DFT results

Calculations on Rb$_{2}$KIrBr$_{6}$ (space group Fm$\bar{3}$m) with PBEsol yield a V/N of 33 Å3/atom.
With r2SCAN, we obtain for ZrPtCu2 (space group P4/mmm) an electronic DOS in a window of about ±0.2 eV centered on the Fermi energy of 1.029 states/eV per atom.
With r2SCAN, we obtain for GePtO4 (space group P2/m) a V/N of 10 Å3/atom.
With BEEF-vdW, we obtain for Ba$_{2}$Rh$_{2}$Si$_{3}$Ge$_{3}$ (space group C2) an electronic DOS in a window of about ±0.4 eV centered on the Fermi energy of 0.445 states/eV per atom and an energy relative to the composition-weighted average of BaRhGe$_{3}$ and BaRhSi$_{3}$ in their I4mm forms of 3.967 meV per atom.
With HSE06+D3(BJ), we obtain for Hf$_{3}$S$_{2}$Se$_{3}$Te (space group P3m1) an electronic DOS in a window of about ±0.2 eV centered on the Fermi energy of 0.134 states/eV per atom, a Voigt–Reuss–Hill shear modulus of 30.11 GPa, an E$_{Hill}$ of 72.55 GPa, a c$_{11}$ of 121.6 GPa, a c$_{12}$ of 19.35 GPa and a c$_{13}$ of 13.21 GPa.
With r2SCAN, we obtain for RuNiIr (space group I4mm) an intrinsic resistivity at 300 K of 11 μΩ·cm.
Calculations on MgPdF$_{6}$ (space group Fm$\bar{3}$m) with SevenNet-l3i5 (machine-learned potential) yield a ΔE$_{f}$ of -2.1 eV atom⁻¹.
With AM05, we obtain for Pd$_{2}$Co$_{3}$In$_{3}$ (space group P$\bar{6}$2m) an electronic DOS in a window of about ±0.2 eV centered on the Fermi energy of 1.283 states/eV per atom, a spin polarisation in the vicinity of the Fermi level of -71.72 % and a largest single-site spin moment (m$_{max}$) of 1.410 Bohr magnetons.
With PBEsol, we obtain for NiZrF$_{6}$ (space group Fm$\bar{3}$m) (+1.5% equibiaxial strain in (001)) (remark: without LO-TO splitting) a highest phonon wavenumber at q = 0 (without LO–TO splitting) of 637 cm⁻¹.
With HSE06, we obtain for InSnSb (space group F$\bar{4}$3m) (remark: without LO-TO splitting) a highest phonon wavenumber at q = 0 (without LO–TO splitting) of 75 cm⁻¹.
With LDA, we obtain for NbCoPb (space group F$\bar{4}$3m) a Poisson's ratio ν$_{H}$ in the Hill approximation of 0.318, a longitudinal wave velocity of the polycrystalline aggregate of 4.797 km/s, a shear sound speed (polycrystalline) of 2.478 km/s and a Debye temperature from elastic constants of 317.9 K.
Calculations on Ba2YTaO6 (space group C2/m) with M05 yield a computed smallest direct gap of 6.199 eV. Experiment gives Ba2YTaO6 (Fm-3m) a band gap of 4.6 eV (powder, diffuse reflectance).
With r2SCAN, we obtain for IrSnSe (space group P2$_{1}$/c) a V/N of 20 Å3/atom.
Calculations on hexagonal La2O3 (space group P-3m1) (-1.5% uniaxial strain along [1-100]) with r2SCAN0 yield a computed electronic band gap of 6.3 eV. In experiments on unstrained La2O3 (hexagonal, P-3m1), the band gap is 5.8 eV.
With rVV10, we obtain for PdS$_{2}$Cl$_{6}$ (space group P$\bar{1}$) a V/N of 25 Å3/atom.
With r2SCAN, we obtain for Cd$_{2}$SnSiAs$_{4}$ (space group I$\bar{4}$2m) (+3.6% [100] uniaxial strain) (remark: without LO-TO splitting) a highest phonon wavenumber at q = 0 (without LO–TO splitting) of 382 cm⁻¹.
Calculations on Ca$_{5}$SeS$_{3}$Te (space group Cm) with HSE06 yield a computed smallest direct gap of 3.364 eV.
Calculations on Zn$_{5}$S$_{3}$Te$_{2}$ (space group C2) (+3% [010] uniaxial strain) with PET-OMat-S (machine-learned potential) (remark: without LO-TO splitting) yield a highest phonon wavenumber at q = 0 (without LO–TO splitting) of 287 cm⁻¹.
With PBEsol, we obtain for Sn$_{7}$STe$_{6}$ (space group R$\bar{3}$m) a c$_{44}$ of 50.00 GPa, a Poisson's ratio ν$_{H}$ in the Hill approximation of 0.248, a longitudinal wave velocity of the polycrystalline aggregate of 3.682 km/s, a shear sound speed (polycrystalline) of 2.132 km/s and a Debye temperature from elastic constants of 227.0 K.
Calculations on Au$_{2}$ZnSiSe$_{2}$Te$_{2}$ (space group C2) with PBEsol (remark: doubtful) yield an orientationally averaged effective hole mass (harmonic average) of 0.680 mₑ.
With PBEsol, we obtain for Ti$_{2}$AlN (space group R3m) a ρ$_{ab}$ (phonon-limited, 300 K) of 14.62 μΩ·cm, a phonon-limited resistivity along the c axis at 300 K of 33.55 μΩ·cm, an electron-phonon coupling constant λ of 0.258 and a conduction-electron mean free path at 300 K of 8.356 nm. As measured, Ti2AlN (P63/mmc) has a resistivity of 25 μΩ cm (300 K, residual resistivity ratio 8.6) and a resistivity of 34.3 μΩ cm (300 K, residual resistivity ratio 2.8).
Calculations on TaMn$_{2}$S$_{6}$ (space group C2/m) with r2SCAN-L yield an electronic DOS in a window of about ±0.4 eV centered on the Fermi energy of 0.386 states/eV per atom, a spin polarisation in the vicinity of the Fermi level of -61.87 % and a largest single-site spin moment (m$_{max}$) of 2.661 Bohr magnetons.
Calculations on NbMo$_{3}$Se$_{2}$Te$_{6}$ (space group P3m1) with r2SCAN+rVV10 yield a ρ of 7.277 g/cm³, a ⟨d$_{NN}$⟩ of 2.679 Å, an a-axis length of 3.522 Å, a c-axis length of 27.70 Å and an avg. NN distance at the Nb site (6 neighbors) of 2.696 Å.
Calculations on BaCaScTaO$_{6}$ (space group F$\bar{4}$3m) with GW (G0W0 from HSE06) yield a computed electronic band gap of 5.4 eV.
Calculations on wurtzite beryllium oxide ([11$\bar{2}$0], [0001] shear strain component = +5.4%) with PBEsol (remark: without LO-TO splitting) yield a highest phonon wavenumber at q = 0 (without LO–TO splitting) of 874 cm⁻¹. Measurements on unstrained BeO (bromellite, P63mc) find a highest zone-centre phonon of 1097 cm⁻¹ (Raman).
With PBEsol, we obtain for AuCu$_{2}$Sn (space group P3m1) an electronic DOS in a window of about ±0.2 eV centered on the Fermi energy of 0.350 states/eV per atom, a mean Fermi speed of 9.212 10⁵ m/s, a c$_{11}$ of 115.4 GPa, a c$_{12}$ of 105.2 GPa, a c$_{13}$ of 100.2 GPa and a c$_{33}$ of 143.9 GPa.
With r2SCAN, we obtain for KB$_{3}$S$_{5}$ (space group P1) (-2.4% [010] uniaxial strain) a minimum optical phonon frequency ω$_{min}$ at the Γ point (imaginary modes negative) of 73.13 cm⁻¹.
Calculations on BeCdO2 (space group I-42d) (+2% uniaxial strain along [100], other dimensions held) with HSE06 yield a computed smallest direct gap of 2.914 eV.
With r2SCAN, we obtain for Mg$_{4}$Cd$_{2}$TeSe$_{5}$ (space group P1) (+2% [001] uniaxial strain, lateral dimensions fixed) a ΔE vs. the undeformed cell of 2.597 meV per atom and an axial stress under uniaxial loading (tensile positive) of 1.460 GPa.
With SOGGA, we obtain for magnesium thiogallate (MgGa$_{2}$S$_{4}$) (space group P$\bar{4}$2m) (remark: without LO-TO splitting) a highest phonon wavenumber at q = 0 (without LO–TO splitting) of 361 cm⁻¹.
Calculations on HfCuGa (space group P$\bar{6}$m2) with r2SCAN yield an electronic DOS in a window of about ±0.4 eV centered on the Fermi energy of 0.340 states/eV per atom and a highest Gamma-point phonon wavenumber of the calculated cell of 255.7 cm⁻¹.
Calculations on CsPH2 (space group Imm2) with SOGGA yield a computed electronic band gap of 1.7 eV.